DFT results

* low-pressure Mg3BN3: HSE06 magnetic moment 0.00 μB per atom
* Bi2SnGa2(1 0 1) slab in No. 139: r²SCAN+rVV10 (remark: perhaps lowered by a distortion) surface energy 0.48 J/m²
* Gd2PdAs2 in P63/mmc: r2SCAN (remark: the magnetic order is undecided) magnetic moment 0.00 μB per atom
* PbTi2O6 in P-31m: HSE06 cell volume per atom 11.3 A^3/atom
* ZnOsSc2(1 1 1) slab in No. 225: r²SCAN+rVV10 work function 3.42 eV
* cubic Y2O3 in No. 206: HSE06 cell volume per atom 14.8 A^3/atom; vs experiment: volume = 15.07 Å³/atom (298 K, diffraction)
* Mg2InSbN4 in Pmn21: HSE06 theoretical bandgap energy 2.24 eV
* Al3Hf4 in No. 191: Ziman's formula (on r²SCAN's electron-phonon coupling, with PBEsol's spin-orbit correction) phonon-limited TCR at 300 K (r2SCAN, including any SOC correction) 0.363 % per K